Experiment gives In0.5Ga0.5P (alloy, F-43m) an electron mass of 0.092 m_e (film, optically detected cyclotron resonance). CuAu-ordered In0.5Ga0.5P (P-4m2, No. 115) (+1.2% biaxial strain in the (001) plane) was studied in PBEsol, where its electron effective mass m* equals 0.08 m0. HfPtGe (Pnma) (+1% biaxial strain in the (010) plane) was studied in PBEsol, where its mean atomic volume equals 17 Å³ per atom. CoPt6Fe5 (Cmmm) was studied in PBEsol+DMFT, where its largest local d moment surviving at long times in the paramagnet equals 2.628 Bohr magnetons and its max. d-shell μ_inst equals 2.844 Bohr magnetons. intermetallic MoIr3 (Cmcm, No. 63) was studied in LDA, where its density of states within about 0.4 eV of the Fermi energy equals 0.623 states/eV per atom.